Simulation summary

| compound | space group | system | method | remark | result | measured |
|---|---|---|---|---|---|---|
| VLuAs2Cl2 | Pm | 2D sheet, 2-layer stack | PBE+D3(BJ) | - | cleavage energy 0.35 J/m2 | - |
| BiIn(110) surface | F-43m | film thickness 4.7 Å | PBEsol | - | calculated lowest direct band-gap energy E_dir 1.082 eV | - |
| MgCNi3 | Pm-3m | P_C, 1 in every 8 substituted | PBE | doubtful: it includes the strain energy of another functional's geometry | energy of substitution -0.51 eV | - |
| ordered In0.75Ga0.25Te0.25Se0.75 | P3m1 | - | HSE06 | - | calculated largest gap near EF 1.139 eV; calculated energy gap between occupied and unoccupied states 1.139 eV | - |
| Sn5CdS6 | Pm | - | HSE06 | - | calculated largest gap near EF 1.068 eV; calculated energy gap between occupied and unoccupied states 1.068 eV | - |
| BiMg3 | Pm-3m | - | PBEsol | - | DOS near EF (about ±0.4 eV) 0.384 states/eV per atom | - |
| Pd | Fm-3m | (111) surface, 11.2 Å film | PW91 | - | electron work function 5.35 eV | work function = 5.55 eV ((111) face) |
| B2 AlCo(110) surface | Pm-3m | film thickness 14.1 Å | LDA | doubtful: it includes the strain energy of another functional's geometry | surface energy per unit area 2.52 J/m2 | - |
| Ga2AlAs3 | P3m1 | - | PBE | - | volume 23.8 Å³/atom | - |
| SnGeSe2 | Cmc21 | (110) surface, 4.2 Å film | HSE06@PBE | - | electron affinity 3.98 eV | - |
| PdCo6 | C2/m | - | PET-OMat-S (machine-learned potential) | without LO-TO splitting | highest-frequency Γ mode without LO–TO splitting 240 cm^-1 | - |
| GeSi5 | P-1 | Al_Ge, 1 in every 4 substituted | PBE | - | unit-cell parameter a 3.895 Å; unit cell dimension b 6.779 Å; c lattice constant 10.36 Å; average nearest-neighbor distance at the 4-coordinate dopant site 2.445 Å; change in average atomic volume 0.485 % | - |
| Zn3S2Se(010) surface | Cc | film thickness 17.2 Å | HSE06@PBE | - | ionisation energy 6.60 eV | - |
| Cu2InAl3 | Fmm2 | (110) surface, 4.3 Å film | PBE | - | calculated energy gap 0.00 eV | - |
| InN | - | (110)-oriented film, ~11 Å thick, outermost In replaced by Ga | HSE06@PBE | - | ionisation energy 6.28 eV | - |
| 2H-GaCuO2(10-10) surface | - | film thickness 10.2 Å | LDA | - | mean nearest-neighbour distance 1.843 Å; distance between the top and bottom atomic planes of the slab 9.277 Å; closest atom–atom distance 1.813 Å | - |
| Sn2Si3Ge5 | C2 | C substituting for Ge (site 2 of 3), 6.67% C | HSEsol | - | calculated largest gap near EF 0.918 eV; calculated energy gap between occupied and unoccupied states 0.918 eV | - |
| WTaTe4 | P-6m2 | Vac_Ta^0, 24 atoms per supercell, pure elements as reference | PET-OMAD-S (machine-learned potential) | doubtful: it includes the strain energy of another functional's geometry | defect formation energy 2.59 eV | - |
| Cd2ZnCl6 | P-3m1 | Ga substituting for Cd, 12.5% Ga | PBE+D3(BJ) | doubtful: the moment doesn't fit the electron count, so bands are partly filled on this k-mesh | total magnetization of the cell 0.778 Bohr magnetons; maximum local spin moment 0.318 Bohr magnetons | - |
| ordered Hf0.5Ti0.5NbSi2 | R3m | Vac_Si^0 (next to 3 Hf and 3 Ti), 32 atoms per supercell, pure elements as reference | PET-MAD-S 1.6 (machine-learned potential) | - | defect formation energy 1.77 eV | - |
| SnTiCa2O6 | P4/mmm | - | vdW-DF-C09 | - | formation energy per atom -2.87 eV/atom | - |
| CsCl-type FeCo | - | - | PBE | - | volume 11.5 Å³/atom | volume = 11.66 Å³/atom (diffraction) |
| ordered Ta0.5Nb0.5SSe | Cm | 2D sheet, 1L nanosheet | PBEsol | - | DOS near EF (about ±0.2 eV) 0.712 states/eV per atom | - |
| WTaSSe3 | P3m1 | Vac_S^0, 24 atoms per supercell, pure elements as reference | PBE+D3(BJ) | - | defect formation energy 3.56 eV | - |